DFT results

When zinc-blende GaAs in F-43m is calculated with HSE06+D3, the bulk modulus K is 80 GPa. Measurements on it find a bulk modulus of 74.8 GPa.